Q: What does PBEsol give for ZrSe (#63)?
A: The λ is 0.393 and the average distance an electron travels between collisions at room temperature is 10.21 nm.

Q: What does HSE06 give for Rb2HgBr3Cl (#8)?
A: The effective mass of electrons is 0.37 m_0.

Task: estimate the vdW-DF2 result for Ba2CoAgC (#123) (at 1.5 GPa).
Answer: frequency of the lowest Γ-point optical mode (negative values denote imaginary frequencies) 40.06 1/cm

Q: What does PBEsol give for ordered Mg2In0.5Ga0.5PN4 (#6)?
A: The polycrystalline shear modulus in the Voigt-Reuss-Hill approximation is 79.73 GPa, the isotropic Young's modulus in the Voigt–Reuss–Hill (VRH) scheme is 204.4 GPa, the Poisson's ratio (Voigt–Reuss–Hill average) is 0.282, the longitudinal sound speed in the polycrystalline material is 7.983 km/s and the vt (polycrystal) is 4.398 km/s.

Q: What does HSE06 give for BeCu2SnSe3S (#1)?
A: The mean bond length at the S site for 4-fold coordination is 2.298 angstrom.

Q: What does LDA give for CrTiSi3C5 (#156) ((0001) biaxial strain, ε = +0.5%)?
A: The theoretical energy band gap is 0.00 eV.

Task: estimate the optB88-vdW result for chalcopyrite CuGaS2 (I-42d).
Answer: enthalpy of formation -0.72 eV atom⁻¹

Task: estimate the PET-OMat-S+D3(BJ) (machine-learned potential) result for Zr2Sn3S4Se6 (P3m1).
Answer: cell volume per atom 24.1 Å^3/atom

Q: What does DD-RSH-CAM give for C (Fd-3m) (-1.5% uniaxial strain along [110])?
A: The theoretical Eg^dir is 7.373 eV.
Measurements on unstrained C (diamond, Fd-3m) find a smallest direct gap of 7.0 eV (approximate, optical spectrum threshold).

Task: estimate the HSE12 result for CaCoRuGe2 (#119).
Answer: near-Fermi-level density of states (DOS, window half-width ≈ 0.2 eV) 0.376 states/eV per atom

Q: What does LDA give for Bi4SOSe2Cl4 (#8) (+3% [001] uniaxial strain)?
A: The cell volume per atom is 25.4 Å^3/atom.

Task: estimate the PBEsol result for FeSn2 (#123).
Answer: near-Fermi-level density of states (DOS, window half-width ≈ 0.4 eV) 0.825 states/eV per atom, spin polarization ratio near the Fermi energy -23.26 %, Γ-point frequency of the computational cell's topmost phonon branch 206.2 1/cm and highest spin moment of any atom 1.198 μ_B
Experimentally, FeSn2 (I4/mcm) has an ordered moment of 1.7 μB (for Fe, 5 K, magnetic structure in MAGNDATA).

Q: What does vdW-DF3-opt1 give for AgAuSe2 (C2/m) (on the lattice of AgAuS2)?
A: The near-Fermi-level density of states (DOS, window half-width ≈ 0.2 eV) is 0.231 states/eV per atom and the average Fermi velocity is 4.943 10⁵ m/s.

Q: What does PET-OMAD-S (machine-learned potential) give for Au3AsTe4 (#121) ((001) biaxial strain, ε = +0.75%)?
A: The cell volume per atom is 30.3 Å^3/atom.

Q: What does r2SCAN give for Ge5Sn (#119)?
A: The ρ_calc is 5.381 g/cc, the mean nearest-neighbour (NN) spacing is 2.505 angstrom, the unit cell dimension a is 4.119 angstrom, the c lattice constant is 17.53 angstrom and the average Sn-site bond length (4 nearest neighbors) is 2.609 angstrom.

Q: What does PBEsol give for RhPdZnAl (#99)?
A: The Debye temperature (elastic) is 377.0 K.

Q: What does PET-OMat-S (machine-learned potential) give for ScHfN (#187)?
A: The bulk modulus is 126 GPa.

Task: estimate the SevenNet-0 (machine-learned potential) result for VWPd2 (#65).
Answer: cell volume per atom 15.0 Å^3/atom

Q: What does PBEsol give for HfAuAl (#194)?
A: The enthalpy of formation is -0.57 eV atom⁻¹.

Task: estimate the r2SCAN result for ordered Cs0.5Rb0.5CaAs (#99).
Answer: cell volume per atom 36.3 Å^3/atom

Task: estimate the HSE06 result for zincblende AlN (+2.4% [001]/[110] shear strain) (remark: without LO-TO splitting).
Answer: highest phonon wavenumber at q = 0 (without LO–TO splitting) 674 1/cm
Measurements on AlN (F-43m) find a highest zone-centre phonon of 646 cm⁻¹ (film, infrared spectroscopic ellipsometry).

Task: estimate the PBEsol result for HfTiNbPd (#99).
Answer: cell volume per atom 17.2 Å^3/atom

Task: estimate the r2SCAN result for BaAs3 (#12) ((001) biaxial strain, ε = -0.8%).
Answer: maximum first-shell bond length around barium 3.773 angstrom and strain perpendicular to the (001) plane 0.678 %

Q: What does GW (G₀W₀@PBE) give for MgCdZnS3 (#1) (same cell size and shape as MgCdZnSe3)?
A: The theoretical energy band gap is 2.68 eV.